First-principles data

When Mg2Zn2S3Se (Pm) is calculated with HSE06@PBE, the theoretical band gap is 2.95 eV.

We ran revPBE on YbTlSSe (R3m) and found that its theoretical band gap is 0.00 eV.

When hexagonal WSi2 (P6222) (+2.25% biaxial strain in the (10-10) plane) is calculated with B3LYP, the theoretical band gap is 0.84 eV. Experiment gives WSi2 (hexagonal, P6222) a band gap of 0.4 eV (film, from temperature dependence of resistivity, resistivity versus temperature).

We ran DFT-LDA on RuH₃ (R-3c) and found that its theoretical band gap is 0.00 eV.

When ordered Mg₀.₅Cd₀.₂₅Zn₀.₂₅O (P3m1) (sheared by +4.5% between the [1-100] and [0001] axes) is calculated with GW (G₀W₀@PBE), the theoretical band gap is 2.06 eV.

We ran GGA-PBEsol on Co₃NiCu₂ (Cm) (uniaxial [010] strain of +2%) and found that its theoretical band gap is 0.00 eV.

When CSi₇ (R3) (uniaxial [11-20] strain of -1.5%) is calculated with r2SCAN meta-GGA, the theoretical band gap is 0.00 eV.

When wurtzite cadmium sulfide (P6₃mc) is calculated with HSE06@PBE, the theoretical band gap is 2.19 eV. Experimentally, it has a band gap of 2.5 eV (wurtzite).

We ran HSE06 hybrid DFT on NaScO₂ (I4₁/amd) (at p = 6 GPa) and found that its theoretical band gap is 5.33 eV.

When SrSc₂NbO₆ (R32) is calculated with MS2, the theoretical band gap is 0.00 eV.

When ordered MgCdSi₀.₅Ge₀.₅O₄ (Imm2) (constrained to the Mg₂Zn₂SiGeO₈ lattice) is calculated with GGA-PBEsol, the theoretical band gap is 2.36 eV.

We ran B3PW91 on SnSSe (P2/m) (uniaxial [001] strain of +3%) and found that its theoretical band gap is 1.58 eV. When SnSSe (alloy, P-3m1) is measured, the band gap is 1.59 eV (nanostructure, diffuse reflectance).